| formula | space group | system | experimental value | method | remark | result |
|---|---|---|---|---|---|---|
| rhombohedral Fe9Hf2Zr | R-3m | - | - | PBEsol+DMFT | - | maximum long-time d-shell magnetic moment in the paramagnetic phase 1.068 Bohr magnetons; largest instantaneous d-shell moment m_inst 2.036 Bohr magnetons |
| tetragonal Cr2Mn3V | P4/mmm | (110) slab, 9.9 Å thick layer | - | BEEF-vdW | - | electronic density of states near the Fermi level (within about 0.2 eV) 1.112 states/eV per atom |
| tetragonal AlCoTi | I4mm | - | - | r2SCAN+rVV10 | - | electronic density of states near the Fermi level (within about 0.4 eV) 0.882 states/eV per atom |
| triclinic ordered InAs0.25Sb0.75 | P-1 | neutral Sb_As center, pure-element reservoirs, 32-atom supercell | - | SCAN+rVV10 | doubtful: it includes the strain energy of another functional's geometry | formation energy 0.12 eV |
| rock salt germanium(II) selenide | Fm-3m | - | GeSe (Pnma): volume = 22.57 Å³/atom (diffraction) | r2SCAN+rVV10 | - | average volume per atom 21.7 Å³ per atom |
| monoclinic CrGe2LiO6 | C2/c | (001) slab, 10.2 Å thick layer | - | r²SCAN | - | CBM depth below vacuum 4.91 eV |
| rhombohedral ordered MoS1.5Se0.5 | R3m | P_Se center (site 1 of 2), 1 in every 6 substituted | - | r²SCAN | doubtful: it includes the strain energy of another functional's geometry | substitution energy E_sub 1.37 eV |
| rhombohedral tantalum(IV) telluride | R3m | - | TaTe2 (C2/m): band gap = 0 eV (metallic, no gap) | r2SCAN+rVV10 | - | computed E_gap 0.00 eV |
| rhombohedral barium hexafluoroplumbate(IV) | R-3m | neutral V_F center, 24-atom simulation cell | - | HSE | - | computed maximum bandgap in the neighbourhood of the Fermi energy 2.653 eV; computed energy gap between occupied and unoccupied states 1.549 eV; total spin moment ms of the cell 1 Bohr magnetons; highest spin moment of any atom 0.189 Bohr magnetons |
| orthorhombic Br3ClCs2Mg | Immm | - | - | r²SCAN | - | elastic-constant Debye temperature TD 144.5 K |
| trigonal BiCdCl6K | P312 | - | - | HSE12s | doubtful | harmonic average of the effective mass of holes over crystal directions 5.362 mₑ |
| tetragonal FeMo2Ta3 | P4/mmm | (110) slab, 8.9 Å thick layer | - | TM | - | electronic density of states near the Fermi level (within about 0.2 eV) 0.841 states/eV per atom; spin polarization P close to the Fermi level 4.87 %; highest spin moment of any atom 1.117 Bohr magnetons |
| Pd7Cu4In | P-1 | (001) surface, 13.2 Å film | - | optPBE-vdW | doubtful: it includes the strain energy of another functional's geometry | E_surf 1.42 J/m2 |
| monoclinic ordered In0.375Ga0.5Al0.125As | Cm | neutral V_In center (site 2 of 3), pure-element reservoirs, 32-atom supercell | - | r2SCAN+SOC | doubtful: it includes the strain energy of another functional's geometry | formation energy 3.52 eV |
| HfZrSn | P-62m | - | - | LDA | - | electronic density of states near the Fermi level (within about 0.2 eV) 0.538 states/eV per atom |
| orthorhombic Co3Ni | Pmmn | (100) slab, 4.0 Å thick layer | - | PBEsol+DMFT | - | computed E_gap 0.00 eV |